Q: What does DFT (PBEsol) give for the (100) surface plane of orthorhombic TaNb2W2Mo intermetallic (space group Cmmm) (t_film = 9.6 Å)?
A: The N(E) within ~0.2 eV of E_F is 1.267 states/eV per atom.

As measured, CuI (F-43m) has a volume of 29.08 Å³/atom (diffraction).
Task: estimate the GFN1-xTB (tight binding) result for gamma-copper iodide (space group F-43m).
Answer: cell volume per atom 29.7 Å³ per atom

Task: estimate the PBEsol+DMFT result for cubic MnPdCu4 intermetallic (space group F-43m).
Answer: largest long-lived d-shell local moment in the paramagnetic state 3.890 μB and maximum instantaneous local moment of a d shell 3.974 μB

Q: What does r2SCAN meta-GGA give for the (11-20) surface plane of rhombohedral BaMgAuZn intermetallic (space group R3m) (t_film = 9.4 Å)?
A: The average nearest-neighbor distance is 2.835 Å, the separation of the film's two opposite outermost atomic planes is 7.341 Å and the shortest interatomic distance is 2.648 Å.

Q: What does DFT (PBEsol) give for the orthorhombic Al3BP3As(010) surface (space group Pmm2) (t_film = 9.3 Å)?
A: The surface energy is 0.92 J/m^2.

Task: estimate the DFT (PBEsol) result for monoclinic GaAl2B2P2N3 (space group Cm).
Answer: ΔE_f -0.48 eV/atom

Q: What does DFT (PBEsol) give for a neutral Rh vacancy (V_Rh) in tetragonal Rh2ZnIn5 intermetallic (space group P4_2/m) (calculated in a cell of 32 atoms)?
A: The N(E) within ~0.4 eV of E_F is 0.314 states/eV per atom.

Q: What does GAM give for the orthorhombic Ag3GeS4(110) surface (space group Pmn2_1) (t_film = 10.2 Å) (remark: doubtful: it includes the strain energy of another functional's geometry)?
A: The surface energy is 0.17 J/m^2.

Q: What does r2SCAN+SOC give for a neutral C interstitial in Mg3AgCu2 (space group P4/mmm) (24-atom cell, from the pure elements) (remark: doubtful: it includes the strain energy of another functional's geometry)?
A: The ΔE_f is 1.63 eV.

Q: What does TM give for the (0001) surface of C40 TiSi2 (space group P6222) (6.5 Å film)?
A: The N(E) within ~0.2 eV of E_F is 0.789 states/eV per atom.

Task: estimate the HSE12s result for rhombohedral In4Al3P6As (space group R3m).
Answer: theoretical maximum gap around the Fermi energy 1.815 eV and theoretical gap between the highest occupied and lowest unoccupied levels 1.815 eV

Task: estimate the r2SCAN meta-GGA result for a neutral Au interstitial (Au_i) in orthorhombic tantala (Ta2O5) (space group Cmmm) (calculated in a cell of 28 atoms).
Answer: largest displacement magnitude among host-lattice atoms 0.506 Å